Simulation summary

At the DFT-r2SCAN level, Sc6Ta3C8Br (P-3m1) shows a compression modulus of 179 GPa.
At the DFT-PBEsol level, Sc3Ti3C5 (Cm, no. 8) shows a compression modulus of 158 GPa.
According to r2SCAN+rVV10, Ga2Al7As9 (P63cm, no. 185) has a shear modulus of elasticity of 45 GPa and a Young's modulus (Y) of 112 GPa.
At the the study of adsorption in HSE06 (starting from r2SCAN's structures) level, the (0001) surface of Ag7Au2 (P-31m) shows an energy of adsorption of OH from the Heyd–Scuseria–Ernzerhof (HSE06) functional of 0.66 eV, an adsorption energy E_ads of O at the HSE06 level of 2.72 eV and a ΔE_ads(O) − ΔE_ads(OH) (HSE06) of 2.06 eV.
When Al2O3 (phase not stated) is measured, the mean surface energy is 0.905 J/m² (polycrystal). At the DFT-r2SCAN level, an Al2O3(010) slab (C2/c, no. 15) shows a surface energy per unit area of 1.58 J m-2.
At the r2SCAN+rVV10 level, Cs2HgBe11NiHf12Te12 (P1, no. 1) shows a density of 7.63 g/cc, a decomposition energy (negative if stable) of 21 meV/atom, a cohesive energy of the solid of 4.79 eV per atom and a density of states at the Fermi energy of 0.21 per eV per atom.
According to the Hubbard-I limit (on PBEsol, with multiplets scaled to measurement), DyICl2 (C2/m, no. 12) has a valence of the f ion in the Hubbard-I limit of 3 and a Hubbard-I excitation energy for fⁿ → fⁿ⁺¹ + valence-band hole of 4.1 eV.
According to DFT-r2SCAN, Th6Pd16In7 (Fm-3m, no. 225) has a ΔE_f of -0.74 eV per atom.
According to DFT-r2SCAN, a Mg2Ta2Mo3N8(113) slab (Cmcm, no. 63) has a surface energy per unit area of 2.38 J m-2.
At the r2SCAN+rVV10 level, an AlPoI(010) slab (Pnma, no. 62) shows a surface energy per unit area of 0.11 J m-2.
According to DFT-PBEsol, Zr10InGa3C6Sb (P3m1, no. 156) has a compression modulus of 139 GPa.
At the G₀W₀@r2SCAN level, NaNbSeS (P63mc, no. 186) (start: r²SCAN) shows a lowest direct QP gap from one-shot GW starting from r2SCAN of 1.79 eV and a lowest direct bandgap relative to the fundamental bandgap (one-shot GW from r2SCAN) of 0.66 eV.
At the DFT-r2SCAN level, La3Co4Si3BI (Imm2) (remark: the magnetic order is undecided) shows a largest local moment of 0.14 μ_B, a J_s of 0.01 T, an abs((N_↑ − N_↓)/(N_↑ + N_↓)) at E_F of 23 % and an energetic preference for ferromagnetism over the lowest-lying alternative ordering of 0.0 meV per magnetic atom.
According to DFT-r2SCAN, the (211) surface of ThRu4Ge2 (P42/mnm) has a molecular N2 adsorption energy (DFT, r2SCAN) of -1.12 eV.
According to DFT-r2SCAN, an AcWN3(102) slab (P4mm, no. 99) has a surface energy per unit area of 1.49 J m-2.
At the DFT-r2SCAN level, PtMo2N3 (P-6m2) shows a ΔE_f of -0.46 eV per atom.